B3As2Sb (I-4m2) (+2% (001) biaxial strain, out-of-plane dimension fixed) was studied in evGW0@r²SCAN, where its theoretical electronic band gap equals 1.39 eV.
SrAl4S7 (C2/c) (+1% strain applied along the [010] axis) was studied in DFT-LDA, where its theoretical electronic band gap equals 2.50 eV.
Mn2CoZn (P4mm) was studied in r2SCAN meta-GGA, where its V/N equals 13.5 Å3/atom.
SrAg2SiSSe3 (P1) was studied in OFR2, where its reciprocal of the direction-averaged inverse hole effective mass equals 0.348 m0.
Within r2SCAN meta-GGA, delafossite AgGaO2 (R-3m) (-3% (0001) biaxial strain, out-of-plane dimension fixed) is found to have a theoretical minimum direct band gap of 2.386 eV. As measured, unstrained AgGaO2 (Pna21) has a band gap of 2.2 eV (powder).
Within HSE06 hybrid DFT, Heusler FeCo2Ga (under uniaxial strain of +1.5% in the [111] direction, other dimensions fixed) is found to have a wavenumber of the lowest-lying optical phonon at the Brillouin zone centre (negative if imaginary) of 193.5 cm-1.
Within DFT-LDA, Ti6NbMoC4 (R3m) is found to have a V/N of 12.5 Å3/atom.
Within SevenNet-l3i5+D3(BJ) (machine-learned potential), Bi4As2Se3 (P-3m1) (-2% strain applied along the [1-100] axis) is found to have a wavenumber of the lowest-lying optical phonon at the Brillouin zone centre (negative if imaginary) of 29.24 cm-1.